Calculated properties

Q: What does r²SCAN give for Cu2WCl6 [P21/c]?
A: The computed smallest direct gap is 0.39 eV.

Q: What does HSE06 give for Al$_{5}$C$_{3}$N [P6$_{3}$/mmc]?
A: The computed energy band gap is 2.31 eV.
When Al5C3N (alloy, P63/mmc) is measured, the band gap is 2.2 eV.

Task: estimate the PBE0 result for Rb$_{2}$LiFeO$_{4}$ [Cmc2$_{1}$].
Answer: net spin moment 0.38 μB per atom

Task: estimate the r2SCAN+U result for Sr2Mn2O5 [Cmcm].
Answer: ΔH$_{f}$ -2.49 eV/atom

Task: estimate the r²SCAN result for CsNO$_{2}$ [P3$_{1}$21].
Answer: net spin moment 0.00 μB per atom

Task: estimate the HSE06 result for Li7Si2 [P-3m1].
Answer: computed energy band gap 0.00 eV

Task: estimate the r²SCAN result for Ag$_{3}$AsS$_{4}$ [Pmn2$_{1}$].
Answer: net spin moment 0.00 μB per atom

Task: estimate the HSE06 result for TiSiO$_{4}$ [F$\bar{4}$3m].
Answer: computed smallest direct gap 6.20 eV, ρ 1.91 g/cm3 and formation energy with respect to competing phases 36 meV/atom

Q: What does r²SCAN give for BaLa$_{2}$S$_{4}$ [I$\bar{4}$2d]?
A: The computed smallest direct gap is 2.53 eV.

Q: What does r²SCAN give for KIrO$_{4}$ [I4$_{1}$/a]?
A: The ΔH$_{f}$ is -0.93 eV/atom.

Q: What does r²SCAN give for ZrMoP [P$\bar{6}$2m]?
A: The ρ is 7.57 g/cm3, the formation energy with respect to competing phases is -35 meV/atom, the cohesive energy per atom is 5.98 eV/atom and the DOS(E$_{F}$) is 0.38 per eV per atom.

Task: estimate the r2SCAN+rVV10 result for KPbBiCl6 [F-43m].
Answer: volume per atom 37.1 A^3/atom

Q: What does PBE give for Lu$_{7}$Au$_{2}$Te$_{2}$ [Imm2]?
A: The ρ is 10.70 g/cm3, the formation energy with respect to competing phases is 7 meV/atom, the cohesive energy per atom is 4.42 eV/atom and the DOS(E$_{F}$) is 0.76 per eV per atom.

Q: What does PBE give for Hg2SiTe4 [I41/a]?
A: The ΔH$_{f}$ is -0.06 eV/atom.

Q: What does r2SCAN+U give for CsCrF$_{3}$ [P4/mmm]?
A: The volume per atom is 16.1 A^3/atom.

Task: estimate the PBE result for Re$_{11}$Pd$_{2}$Al$_{7}$ [P4/mmm].
Answer: volume per atom 14.5 A^3/atom

Task: estimate the r²SCAN result for alpha-PbO2-type GeO2 [Pbcn].
Answer: shear elastic modulus 148 GPa and tensile modulus 375 GPa
Measurements on GeO2 (amorphous) find a Young's modulus of 43 GPa. Measurements on GeO2 (rutile structure, P42/mnm) find a shear modulus of 150.8 GPa (298 K, isotropic average).

Task: estimate the G0W0 from r2SCAN result for SiC [Pbca] (start: r²SCAN).
Answer: min. E$_{g}$^dir (G0W0, r2SCAN start) 4.17 eV and E$_{g}$,dir − E$_{g}$ (G0W0 on r2SCAN) 0.39 eV
In the lab, SiC (cubic, F-43m) shows a smallest direct gap of 6.0 eV (300 K).

Task: estimate the r²SCAN result for KAlF$_{4}$ [P4/mmm].
Answer: ΔH$_{f}$ -3.56 eV/atom

Q: What does r2SCAN+rVV10 give for RbAgSe [P6$_{3}$/mmc]?
A: The net spin moment is 0.00 μB per atom.

Q: What does rev-vdW-DF2 give for Th$_{2}$SbP$_{2}$ [P4/nmm]?
A: The net spin moment is 0.00 μB per atom.

Task: estimate the HSE06 result for LaTiO2N [Imma].
Answer: computed smallest direct gap 2.06 eV

Task: estimate the r2SCAN+U+rVV10 result for Mn$_{3}$W$_{2}$Cl$_{12}$ [C2/m].
Answer: ΔH$_{f}$ -1.34 eV/atom

Task: estimate the r2SCAN+U result for Co$_{3}$TiO$_{5}$ [C2/m].
Answer: maximum local magnetic moment 2.57 μB, saturation magnetisation μ_0M_s 0.00 T and lowest energy among non-FM spin configurations, referenced to FM -35 meV per magnetic atom

Task: estimate the r²SCAN result for Y$_{3}$Fe$_{4}$S$_{8}$ [C2].
Answer: computed energy band gap 0.36 eV

Q: What does r²SCAN give for Mn2NiPtSb2 [Amm2]?
A: The ΔH$_{f}$ is -0.19 eV/atom.

Q: What does r2SCAN+D4 give for HgCl [I4/mmm]?
A: The net spin moment is 0.00 μB per atom.

Task: estimate the HSE06 result for B$_{2}$O$_{2}$NH [C2].
Answer: net spin moment 0.00 μB per atom

Task: estimate the r2SCAN+rVV10 result for PbCdF6 [R-3].
Answer: ρ 6.07 g/cm3, formation energy with respect to competing phases -2 meV/atom and cohesive energy per atom 3.49 eV/atom

Task: estimate the r²SCAN result for HBO$_{2}$ [R3].
Answer: ρ 2.52 g/cm3, formation energy with respect to competing phases 40 meV/atom and cohesive energy per atom 5.49 eV/atom
When HBO2 (cubic, P-43n) is measured, the density is 2.487 g/cm³ (single crystal).

Task: estimate the r2SCAN+rVV10 result for ZnInGaS$_{4}$ [P6$_{3}$mc].
Answer: ΔH$_{f}$ -0.78 eV/atom

Task: estimate the r2SCAN+rVV10 result for FeNbTe2 [Pmna].
Answer: ρ 7.11 g/cm3, formation energy with respect to competing phases 63 meV/atom, cohesive energy per atom 4.52 eV/atom and DOS(E$_{F}$) 0.37 per eV per atom